First-principles data

TiPdZnIn [F$\bar{4}$3m] by PBEsol -> density of states N(E) averaged over approximately E$_F$ ± 0.2 eV 0.540 states/eV per atom, Fermi velocity averaged over the Fermi surface 3.823 10⁵ m/s, G$_H$ 28.05 GPa, modulus of elasticity (Hill average) 78.67 GPa, single-crystal elastic constant C11 140.7 GPa, single-crystal elastic constant C12 131.1 GPa
WB [P2$_1$/m] by r2SCAN -> calculated band gap 0.00 eV [observed: WB (Cmcm): band gap = 0 eV (a metal, no gap)]
HfNi$_2$Si$_2$ [I4/mmm], -1% uniaxial strain along [001] by revTPSS -> density of states N(E) averaged over approximately E$_F$ ± 0.2 eV 0.503 states/eV per atom, strain energy E$_s$ 0.723 meV per atom, uniaxial tensile stress (negative in compression) -1.675 GPa
InGa3P4 [P3m1], -2.4% biaxial strain in the (10-10) plane by r2SCAN0 -> calculated band gap 2.33 eV
WHfS$_3$Se [P3m1] by r2SCAN+rVV10 -> minimum optical phonon frequency ω$_{min}$ at the Γ point (imaginary modes negative) 26.28 cm-1
Mn$_3$MoRu$_2$ [P4/mmm] by LAK (remark: doubtful) -> density of states N(E) averaged over approximately E$_F$ ± 0.2 eV 0.651 states/eV per atom, near-E$_F$ spin polarization 59.13 %, largest on-site spin moment 3.497 μ_B
SrPt$_2$Cd$_3$ [P6/mmm] by PBEsol (remark: without LO-TO splitting) -> highest-frequency Γ mode without LO–TO splitting 207 cm-1
NiPtCl$_6$ [R$\bar{3}$] by r2SCAN -> minimum optical phonon frequency ω$_{min}$ at the Γ point (imaginary modes negative) 112.6 cm-1
tetragonal CaCoCu2O4 [P4/mmm] by mTASK -> calculated band gap 0.00 eV
CdI2-type SiS$_2$ [P$\bar{3}$m1] by vdW-DF-cx -> minimum optical phonon frequency ω$_{min}$ at the Γ point (imaginary modes negative) 231.7 cm-1
Ga$_2$Te$_5$ [I4/m] by LDA -> atomic volume 29.1 Å3/atom
ScInN2 [I41/amd] by revTPSS -> calculated band gap 1.44 eV
CrNiO$_3$ [R$\bar{3}$] by r2SCAN -> minimum optical phonon frequency ω$_{min}$ at the Γ point (imaginary modes negative) 177.2 cm-1
Hg3SbI3 [Pm] by r2SCAN -> theoretical density 6.636 g cm⁻³, mean nearest-neighbour (NN) spacing 2.791 angstrom, lattice parameter a 7.493 angstrom, unit cell dimension b 4.943 angstrom, unit cell dimension c 7.597 angstrom, β (conventional cell) 100.9 degrees
MnPbO$_3$ [R$\bar{3}$] by DD-RSH-CAM -> calculated minimum direct band gap 3.699 eV, largest on-site spin moment 2.954 μ_B
Ti$_3$Ru [Fm$\bar{3}$m] by LAK -> calculated band gap 0.00 eV
SrTiF$_6$ [R$\bar{3}$] by PBEsol -> G$_H$ 19.80 GPa, modulus of elasticity (Hill average) 52.55 GPa, single-crystal elastic constant C11 78.17 GPa, single-crystal elastic constant C12 27.13 GPa, single-crystal elastic constant C13 46.24 GPa
MgCdHg$_2$Se$_4$ [I$\bar{4}$2m], -1.6% uniaxial strain along [100] by PBEsol -> minimum optical phonon frequency ω$_{min}$ at the Γ point (imaginary modes negative) 23.15 cm-1
MgCdPb$_2$As$_4$ [I$\bar{4}$], on the lattice of MgCdPb2P4 by HSE06 -> calculated minimum direct band gap 0.365 eV
FeNi$_4$ [Immm] by SCAN (remark: doubtful: it includes the strain energy of another functional's geometry) -> formation energy per atom -0.07 eV/atom
Hg$_2$MgTe$_3$ [Imm2] by r2SCAN+SOC (remark: doubtful: it includes the strain energy of another functional's geometry) -> formation energy per atom -0.49 eV/atom
BaCuInSi$_2$ [I$\bar{4}$m2] by HISS -> atomic volume 21.5 Å3/atom
Ta4ZnC2P [P-6m2] by HSEsol -> atomic volume 13.6 Å3/atom
Rb$_4$OCl$_2$ [I4/mmm] by PBEsol -> theoretical density 3.015 g cm⁻³, mean nearest-neighbour (NN) spacing 2.837 angstrom, lattice parameter a 5.359 angstrom, unit cell dimension c 16.44 angstrom, average distance from the Rb site to the atoms in its nearest-neighbour shell 2.664 angstrom